Task: estimate the MACE-MPA-0 (machine-learned potential) result for NaAuO2 (No. 12).
Answer: volume 14 Å³ per atom

Task: estimate the DFT (PBEsol) result for MnCoAl2 (P4/mmm).
Answer: volume 12 Å³ per atom

Task: estimate the DFT (PBEsol) result for YGaBr6 (No. 225).
Answer: volume 37 Å³ per atom

Task: estimate the rev-vdW-DF2 result for β-V2O5 (P21/m).
Answer: volume 12 Å³ per atom
Experimentally, V2O5 (Pmmn) has a volume of 12.65 Å³/atom (diffraction).

Q: What does DFT (PBEsol) give for CaCuFeGe2 (No. 119) (remark: not the ground state)?
A: The volume is 17 Å³ per atom.

Q: What does DFT (PBEsol) give for Ni6CoAl (No. 123)?
A: The volume is 11 Å³ per atom.

Q: What does HSE06 hybrid DFT give for Au2Ag6Bi (Immm)?
A: The volume is 19 Å³ per atom.

Task: estimate the OFR2 result for BiTe (No. 225) (-0.75% equibiaxial strain in (001)).
Answer: volume 32 Å³ per atom
Experiment gives unstrained BiTe (Fm-3m) a volume of 33.85 Å³/atom (diffraction).

Task: estimate the DFT (PBEsol) result for La2NiHfO6 (No. 148) (remark: not the ground state).
Answer: volume 13 Å³ per atom

Task: estimate the DFT (PBEsol) result for PdCuSn (No. 129).
Answer: volume 16 Å³ per atom

Q: What does PET-OMat-S (machine-learned potential) give for BaGe3O4 (No. 190)?
A: The volume is 18 Å³ per atom.

Q: What does DFT (PBEsol) give for SrCd5Bi4 (No. 164) (-1% uniaxial deformation along [11-20])?
A: The volume is 30 Å³ per atom.